Calculated properties

crystal	space group	case	functional	remark	result	experimental value
Co₃RuSi₄	R3	+1.5% biaxial strain in the (0001) plane	r²SCAN	-	density of states within about 0.2 eV of the Fermi level 0.499 states/eV per atom; spin polarisation near the Fermi level -44.06 %; largest spin moment on one atom 0.767 μB	-
alpha-Mg	-	-	PBE	-	density of states within about 0.2 eV of the Fermi level 0.384 states/eV per atom; mean Fermi velocity 9.973 10⁵ m/s	-
Ti₂ZrTaSi₄	Pmmm	-	PBE	-	density of states within about 0.2 eV of the Fermi level 0.562 states/eV per atom	-
tetragonal WSi2	I4/mmm	-1.2% uniaxial strain along [110]	LDA+SOC	-	density of states within about 0.2 eV of the Fermi level 0.091 states/eV per atom	-
TiB	Pnma	+3.38% shear strain between [001] and [010]	PBEsol	-	density of states within about 0.2 eV of the Fermi level 0.501 states/eV per atom; energy relative to the unstrained cell 7.629 meV/atom; shear stress 6.943 GPa	-
CdAuSi	Fmmm	-	PBE+D3(BJ)	-	density of states within about 0.2 eV of the Fermi level 0.376 states/eV per atom	-
SnFeRu₂	Fm3̄m	-1.2% biaxial strain in the (001) plane	PBEsol	-	density of states within about 0.2 eV of the Fermi level 0.661 states/eV per atom; mean Fermi velocity 3.417 10⁵ m/s; spin polarisation near the Fermi level 54.29 %; largest spin moment on one atom 3.053 μB; energy relative to the unstrained cell 4.091 meV/atom; mean in-plane stress, positive in tension -3.585 GPa	SnFeRu2 (Fm-3m): ordered moment = 3.16 μB (for Fe, at 15 K, by neutron diffraction, on a powder)
Ti2CSi	Pmmn	at 3 GPa	r2SCAN+SOC	-	density of states within about 0.2 eV of the Fermi level 0.347 states/eV per atom	-
Pt₇Li	Fm3̄m	-	r²SCAN	-	density of states within about 0.2 eV of the Fermi level 1.065 states/eV per atom	-
CuAl2-type In₂Ag	-	-	PBE	doubtful: the k-mesh, or the interpolation on it, may be too coarse	density of states within about 0.2 eV of the Fermi level 0.416 states/eV per atom	-
PtLu₂Li	Fm3̄m	+0.8% uniaxial strain along [001]	PBEsol	-	density of states within about 0.2 eV of the Fermi level 0.704 states/eV per atom; mean Fermi velocity 3.167 10⁵ m/s; energy relative to the unstrained cell 0.347 meV/atom; uniaxial stress, positive in tension 0.795 GPa	-
PdNi3	Cmmm	+1% uniaxial strain along [001], other dimensions held	PBE	-	density of states within about 0.2 eV of the Fermi level 1.690 states/eV per atom; spin polarisation near the Fermi level -80.28 %; largest spin moment on one atom 0.751 μB; energy relative to the unstrained cell 1.017 meV/atom; uniaxial stress, positive in tension 2.858 GPa	-